Calculated properties

At the r²SCAN level, the (011) surface of HfReN3 (space group Cmcm) shows a surface energy of 1.2 J/m2. At the r²SCAN level, intermetallic Hf4CuAu3 (space group Pmm2) shows a density of 15.18 g/cm³, an energy above competing phases of 123 meV/atom, a cohesive energy of 5.32 eV/atom and a states at Fermi level of 0.63 per eV per atom. At the r²SCAN level, the ordered Mg0.125Zn0.875O(11-20) surface (space group P3m1) shows a surface energy of 1.2 J/m2. At the an estimate of Ce³⁺'s light (PBEsol ΔSCF and a learned potential's force constants, scaled to measurement) level, B6Ba3Ca2N12Na2Sr3 (space group R-3m) shows an estimated energy of Ce³⁺'s 5d-4f emission of 2.41 eV. According to r2SCAN+rVV10, S4Se10V6W (space group R3) has a shear modulus of 28 GPa and a Young's modulus of 69 GPa. At the r²SCAN level, the yttrium aluminum antimonide YAlSb (space group P4/nmm) shows a volume of 25 Å³/atom. According to r²SCAN, He in an interstitial position in silver aluminate (AgAlO2) (space group Pna21) has a change of the cell's net moment with one He atom added of 0.00 μB. According to r²SCAN, the magnesium palladium uranium oxide MgPdUO6 (space group P312) has a bulk modulus of 124 GPa. According to r2SCAN+rVV10, CsYO2 (space group P63/mmc) has a bulk modulus of 90 GPa. At the r2SCAN+rVV10 level, the (100) surface of cesium tantalum nitride CsTaN2 (space group I-42d) shows an ionization energy of 3.1 eV. According to r²SCAN, BiMn3(IO3)(SeO3)7 (space group P1) has a bulk modulus of 27 GPa. At the r²SCAN level, the (331) surface of potassium lithium gadolinium hydride K2LiGdH6 (space group Fm-3m) (remark: perhaps lowered by a distortion) shows a surface energy of 0.3 J/m2.